First-principles data

Within WC, rhombohedral Ge₇STe₆ (No. 166) (remark: doubtful: it includes the strain energy of another functional's geometry) is found to have an E_form of -0.16 eV/atom.
rhombohedral HgMn₄S₂Te₃ (No. 160) was studied in optB86b-vdW (remark: not the ground state), where its net magnetic moment μ equals 1.96 μB per atom.
Within HSE06 hybrid DFT, rhombohedral MgSe₂Sr (No. 166) ((0001) plane strained biaxially by +1.5%, remaining dimensions unchanged) is found to have a calculated energy gap of 3.00 eV.
HfAgZn2 (Fm-3m) was studied in DFT-LDA, where its E_form equals -0.17 eV/atom.
trigonal LaS₃Zn₂ (No. 164) was studied in WC, where its density of states within about 0.2 eV of the Fermi energy equals 0.341 states/eV per atom.
BiYF6 (Fm-3m) was studied in SevenNet-l3i5 (machine-learned potential), where its E_form equals -3.30 eV/atom.
Within vdW-DF, cubic HfMo₄Sc (No. 216) is found to have a calculated energy gap of 0.00 eV.
Within DFT-LDA, monoclinic AlNaSSe (No. 5) (remark: doubtful: it relaxed to a cell whose proportions differ from the given one's by over 8%) is found to have an incompressibility of 27 GPa.
Within MS1, trigonal CHf₂N₅Nb₄ (No. 156) (remark: doubtful: it includes the strain energy of another functional's geometry) is found to have an E_form of -1.13 eV/atom.
rhombohedral Sr₄Te₃ (No. 166) (under 0.5 GPa pressure) was studied in r2SCAN-L, where its mean atomic volume equals 40.3 Å^3/atom.
Within r2SCAN meta-GGA, orthorhombic N₃NbZr₂ (No. 71) is found to have a density of states within about 0.2 eV of the Fermi energy of 0.333 states/eV per atom, a direction-averaged Drude plasma frequency of 7.420 eV and an orientationally averaged ρλ figure of merit of 7.801 10⁻¹⁶ Ω m².
Ta2O5 (C2/m) (+1% biaxial strain in the (100) plane) was studied in rVV10, where its calculated E_g (direct) equals 3.416 eV. As measured, unstrained Ta2O5 (Amm2) has a band gap of 4.0 eV (powder, diffuse reflectance).